Calculated properties

Calculations on orthorhombic Nb2W3 in Fmmm with DFT-PBEsol yield a volume per atom of 16.3 A^3/atom.

With SevenNet-0 (machine-learned potential), we obtain for hexagonal InI3O9 in P63 a volume per atom of 17.1 A^3/atom. When it is measured, the volume is 15.97 Å³/atom (293 K, diffraction).

Calculations on HfZrTi2N4 in Pmmm (-2.4% biaxial strain in the (100) plane) with SevenNet-l3i5 (machine-learned potential) yield a volume per atom of 10.6 A^3/atom.

With rigid-ion Morse (force field), we obtain for tetragonal Ba2ZrTiO6 in P4/mmm (+1.5% uniaxial strain along [001]) (remark: doubtful) a volume per atom of 14.0 A^3/atom.